Computed values

formula, symmetry, system, theory, remark, E_form [eV atom⁻¹], experimental value
Pr2TaSbTe2, "P-4m2, no. 115", superlattice period 1 + 1, PET-OMat-S (machine-learned potential), doubtful: it relaxed to a cell whose proportions differ from the given one's by over 8%, -0.64, -
ordered HfSe0.5Te1.5, "P3m1, no. 156", -, LDA, doubtful: it includes the strain energy of another functional's geometry, -0.95, -
Ru2Co2Zn2SiGe, "P-4m2, no. 115", superlattice period 1 + 1, SevenNet-l3i5 (machine-learned potential), -, -0.22, -
Ga3AlP2Sb2, "Cm, no. 8", -, PBEsol, doubtful: it includes the strain energy of another functional's geometry, -0.20, -
K2SnGeSb2, "P3m1, no. 156", superlattice period 1 + 1, r2SCAN, -, -0.37, -
TiTaSi4, "F222, no. 22", -, PET-OMAD-S (machine-learned potential), -, -0.63, -
K2PtSeS, "Pmmm, no. 47", superlattice period 1 + 1, PBE, -, -0.93, -
MgSnO3, "Cm, no. 8", -, SevenNet-l3i5 (machine-learned potential), -, -1.95, -
InS, -, free-standing 2D crystal, MACE-MPA-0+D3(BJ) (machine-learned potential), -, -0.55, -
HfZrTi2N2, "Pm, no. 6", superlattice period 1 + 1, PET-MAD-S 1.6 (machine-learned potential), -, -1.40, -
ZrTe2, -, free-standing 2D crystal, r2SCAN, doubtful: it includes the strain energy of another functional's geometry, -1.03, -
CuAgGa2O4, "P3m1, no. 156", superlattice period 1 + 1, PBE, doubtful: it includes the strain energy of another functional's geometry, -0.92, -
InGaSbBi, "R3m, no. 160", superlattice period 2 + 2, PBE+D3, doubtful: it includes the strain energy of another functional's geometry, -0.04, -
Mo2Ni2Cu2AlIr, Pmmm, 1 + 1 superlattice, r2SCAN, doubtful: it includes the strain energy of another functional's geometry, 0.05, -
Mg2CdAsP, "P-4m2, no. 115", superlattice period 2 + 2, PBEsol, -, -0.36, -
AlGaNAs, "Pmm2, no. 25", -, PBE, -, -0.35, -
TiGaAl2Sb2As2, "P-4m2, no. 115", superlattice period 2 + 2, PET-OMat-S (machine-learned potential), -, -0.20, -
TiVCo4Sn2, "P4/mmm, no. 123", superlattice period 1 + 1, LDA, doubtful: it includes the strain energy of another functional's geometry, -0.26, -
SnS2, -, sheet, LDA, doubtful: it includes the strain energy of another functional's geometry, -0.46, -
K2Pb2PSb, "P3m1, no. 156", -, PET-OMAD-S (machine-learned potential), -, -0.26, -
SnGeS3Se, "P3m1, no. 156", superlattice period 2 + 2, PET-MAD-S 1.6+D3(BJ) (machine-learned potential), -, -0.41, -
InGaO3 II, -, -, AM05, doubtful: it includes the strain energy of another functional's geometry, -1.73, -
Fe2Sb2PS, "Pm, no. 6", -, TPSS, doubtful: it includes the strain energy of another functional's geometry, -0.24, -
La2Te2BrCl, P21/c, 2 + 2 superlattice, MACE-MPA-0 (machine-learned potential), -, -1.97, -
Ir2Ni2GeSi3, Pm, -, PET-OMat-S (machine-learned potential), -, -0.52, -
Ga2AlInN2As2, P3m1, 2 + 2 superlattice, rSCAN, doubtful: it includes the strain energy of another functional's geometry, -0.11, -
LaPd2GaSb, P4/nmm, 1 + 1 superlattice, optB88-vdW, -, -0.84, -
AlInGa2SbAs3, "R3m, no. 160", superlattice period 1 + 1, revPBE, doubtful: it includes the strain energy of another functional's geometry, -0.26, -
ordered Sc0.5In0.5N, "R-3m, no. 166", -, PBE, -, -0.74, -
In2Al2PNSb2, "P3m1, no. 156", superlattice period 1 + 1, MACE-MPA-0 (machine-learned potential), -, -0.12, -
M'-YTaO4, "P2/c, no. 13", -, PBE, doubtful: it includes the strain energy of another functional's geometry, -3.34, "formation enthalpy -2067 kJ/mol, or -3.571 eV/atom (M' monoclinic, powder, 298 K, oxide melt solution calorimetry with literature oxide enthalpies)"
Ba2SnGeO6, "P4/mmm, no. 123", superlattice period 1 + 1, PBEsol+D3(BJ), doubtful: it includes the strain energy of another functional's geometry, -2.37, -